Simulation summary

[DFT (PBEsol)] Ag1 Au2 In1 [P6̄m2] (remark: doubtful): mean Fermi velocity = 10.38 10⁵ m/s
[PBE+U] BaMnSb2 [I4/mmm]: largest spin moment on one atom = 4.371 μB [experimental value: ordered moment = 3.95 μB (for Mn, at 4 K, by neutron diffraction, on a single crystal)]